| Compound | Space group | Case | Functional | Result | experiment |
|---|---|---|---|---|---|
| Sn3P4 | P63/m | - | DFT-PBE | mean atomic volume 30.2 Å^3/atom | - |
| PdAuCu2Sn2 | #65 | - | PET-OMAD-S (machine-learned potential) | Hill shear modulus 24.42 GPa; Young's modulus E in the Hill approximation 68.30 GPa; highest phonon frequency at q = 0 for the cell used in the calculation 216.4 cm^-1; E − E(I4mm ordering) 1.870 meV per atom | - |
| CoV2Se4 | #12 | - | DFT (r2SCAN) | mean atomic volume 16.8 Å^3/atom | - |
| moissanite-6H (silicon carbide) | - | initial symmetry P63mc, configuration 2 | DFT-PBE | lowest q = 0 optical phonon frequency ν_opt (minus sign if imaginary) 140.9 cm^-1; average high-frequency dielectric constant 7.113 | electronic permittivity 6.52 (6H) |
| orthorhombic distrontium silicide | #62 | - | DFT-PBE | unit-cell edge length a 8.130 angstrom; lattice parameter b 5.151 angstrom; unit cell dimension c 9.610 angstrom; density 3.356 g cm⁻³; mean distance to the closest neighbouring atom 3.210 angstrom; distance from silicon to the closest atom in its first coordination shell 3.184 angstrom | a = 8.13, b = 5.16, c = 9.54 Å (diffraction, on the paper's own axes) |
| Ag2Cu3NiSn2 | #6 | - | DFT-PBE | mean atomic volume 15.9 Å^3/atom | - |
| Nb2Al3C4 | #194 | - | SevenNet-l3i5 (machine-learned potential) | Hill shear modulus 91.77 GPa; Young's modulus E in the Hill approximation 240.8 GPa; elastic stiffness constant C11 369.4 GPa; elastic stiffness constant C12 214.9 GPa; elastic stiffness constant C13 120.4 GPa; elastic stiffness constant C33 303.8 GPa | - |
| W2Mo | #69 | uniaxially strained by +1.5% along [100] | PET-OMat-S (machine-learned potential) | strain energy 4.159 meV per atom; applied uniaxial stress (σ > 0 for tension) 5.501 GPa | - |
| zinc-blende AlAs | F-43m | +4.5% shear strain between [110] and [001] | DFT-PBEsol | mean distance to the closest neighbouring atom 2.441 angstrom; distance from arsenic to the closest atom in its first coordination shell 2.441 angstrom; largest As–ligand distance in the first coordination shell 2.482 angstrom | - |
| Eu2FeAlF9 | #4 | - | PBE+U | mean atomic volume 14.2 Å^3/atom | - |
| PtReS4 | #10 | - | rev-vdW-DF2 | average Re-site bond length (6 nearest neighbors) 2.397 angstrom | - |
| B2 cesium iodide | - | - | SCAN | orientationally averaged effective hole mass (harmonic average) 0.996 m0 | - |